{"compound": "AuCuNi2", "space_group": "P4mm", "system": "(110) slab, slab thickness = 7.7 Å", "method": "optB86b-vdW", "D(E) averaged from about 0.2 eV below to about 0.2 eV above E_F [states/eV per atom]": 1.217, "spin polarization P close to the Fermi level [%]": -63.62, "highest spin magnetic moment among all atomic sites [Bohr magnetons]": 0.567}
{"compound": "AuRb3Sn4", "space_group": "Pmmn", "system": "nickel at the gold position, 1 out of 4", "method": "r²SCAN", "length of lattice vector a [angstrom]": 7.284, "unit-cell edge length b [angstrom]": 13.31, "unit-cell edge length c [angstrom]": 6.497, "average of the 4 shortest interatomic distances from the doping site [angstrom]": 2.621, "relative change in volume per atom [%]": -0.889}
{"compound": "Hf2SSe3", "system": "antimony at the selenium position (site 1 of 3) in a sheet, 1 out of 18", "method": "PBEsol", "WF [eV]": 5.52}
{"compound": "AsIn3S2", "space_group": "Immm", "method": "PET-MAD-S 1.6 (machine-learned potential)", "minimum optical phonon frequency ω_min at the Γ point (imaginary modes negative) [cm-1]": 34.14}
{"compound": "Ir2AuSi2", "space_group": "I4/mmm", "system": "(101) surface, 6.9 Å film", "method": "BEEF-vdW", "D(E) averaged from about 0.2 eV below to about 0.2 eV above E_F [states/eV per atom]": 0.422}
{"compound": "FePd3Au", "space_group": "C2/c", "system": "(001) surface, 6.7 Å film", "method": "r²SCAN", "surface energy per unit area [J m-2]": 1.42}
{"compound": "HfSe6SnTa", "space_group": "Cm", "system": "neutral hydrogen interstitial, vs. pure elements, 27 atoms/cell", "method": "optB88-vdW", "remark": "doubtful: it includes the strain energy of another functional's geometry", "ΔE_f [eV]": 0.45}
{"compound": "Au2CaSi2", "system": "(100) slab, roughly 11 Å in thickness, outermost Au sites occupied by Ag", "method": "PBEsol+D3", "D(E) averaged from about 0.2 eV below to about 0.2 eV above E_F [states/eV per atom]": 0.386}
{"compound": "CrI6TlV", "space_group": "P312", "method": "MACE-MPA-0 (machine-learned potential)", "volume per atom [Å³/atom]": 40.0}
{"compound": "BaTl2Cr2O8", "space_group": "R-3m", "system": "neutral Ba interstitial, 26-atom cell, from the pure elements", "method": "r²SCAN+rVV10", "ΔE_f [eV]": -0.22}
{"compound": "Cu3Pt", "space_group": "P63/mmc", "system": "gallium at the platinum position, 16.7% Ga-doped", "method": "r²SCAN", "D(E) averaged from about 0.4 eV below to about 0.4 eV above E_F [states/eV per atom]": 0.300}
{"compound": "sodalite-type Al6Ca4O13", "system": "titanium at the aluminum position, 1 out of 12", "method": "HSE06", "theoretical widest gap in the density of states around E_F [eV]": 4.114, "theoretical energy of the lowest unoccupied state relative to the highest occupied state [eV]": 1.395, "total spin moment m_s of the cell [Bohr magnetons]": 1, "highest spin magnetic moment among all atomic sites [Bohr magnetons]": 0.877}
{"compound": "GeInLa2", "space_group": "Amm2", "system": "neutral lanthanum vacancy defect (next to 4 Ge and 3 In), vs. pure elements, 28 atoms/cell", "method": "r²SCAN", "ΔE_f [eV]": 2.88}
{"compound": "Al4AsInSb4", "space_group": "R3m", "system": "(11-20) slab, slab thickness = 6.5 Å", "method": "r²SCAN", "ionization potential [eV]": 5.19}
{"compound": "HfNZr3", "space_group": "Pm-3m", "method": "PBEsol", "D(E) averaged from about 0.4 eV below to about 0.4 eV above E_F [states/eV per atom]": 0.822, "Voigt–Reuss–Hill shear modulus [GPa]": 80.10, "polycrystalline Young's modulus (Hill) [GPa]": 203.5, "elastic tensor component C11 [GPa]": 236.2, "elastic tensor component C12 [GPa]": 103.3, "elastic tensor component C44 [GPa]": 90.77}
{"compound": "MoN", "space_group": "P63/mmc", "system": "chlorine at the nitrogen position, 25% Cl-doped", "method": "OFR2", "D(E) averaged from about 0.4 eV below to about 0.4 eV above E_F [states/eV per atom]": 0.518}
{"compound": "InO6Sr2Ta", "space_group": "C2/m", "system": "sulfur at the oxygen position (3-fold site), 1 out of 24", "method": "evGW0@r²SCAN", "theoretical widest gap in the density of states around E_F [eV]": 5.538, "theoretical energy of the lowest unoccupied state relative to the highest occupied state [eV]": 5.538, "lab value": "undoped InO6Sr2Ta (P21/c): band gap = 3.84 eV (powder, diffuse reflectance)"}
{"compound": "Al2Se4Sr", "space_group": "Cccm", "system": "indium at the aluminum position, 1 out of 16", "method": "HSE06", "theoretical widest gap in the density of states around E_F [eV]": 3.781, "theoretical energy of the lowest unoccupied state relative to the highest occupied state [eV]": 3.781}
{"compound": "Pb2SSeSn2Te2", "space_group": "Pm", "method": "PET-OMat-S (machine-learned potential)", "Voigt–Reuss–Hill shear modulus [GPa]": 13.26, "polycrystalline Young's modulus (Hill) [GPa]": 34.44, "highest phonon frequency at q = 0 for the cell used in the calculation [cm-1]": 189.2, "E_mix (ref. Pb2Sn2SeTe3 and Pb2Sn2SeS3, both R3m) [meV/atom]": 18.52, "isotropic Poisson ratio (VRH)": 0.298, "longitudinal sound velocity v_l (polycrystalline) [km s⁻¹]": 2.623}
{"compound": "CuGaSrZn2", "space_group": "Imm2", "system": "(010) slab, slab thickness = 8.5 Å", "method": "vdW-DF3-opt1", "WF [eV]": 3.69}
{"compound": "fluorite-type CoSi2", "system": "chromium at the cobalt position, 1 out of 8", "method": "mBEEF", "D(E) averaged from about 0.4 eV below to about 0.4 eV above E_F [states/eV per atom]": 0.349}
{"compound": "Pb3Se2Te", "space_group": "P2/m", "system": "(110) slab, slab thickness = 11.4 Å", "method": "r²SCAN", "ionization potential [eV]": 4.81}
{"compound": "CoGe4Pt2", "space_group": "C2/m", "method": "PBEsol", "K_0 [GPa]": 145}
{"compound": "tau-MnAl", "space_group": "P4/mmm", "method": "PBEsol+DMFT", "largest lasting magnetic moment of any d shell in the paramagnetic regime [Bohr magnetons]": 2.502, "highest instantaneous on-site magnetic moment of the d electrons [Bohr magnetons]": 2.924}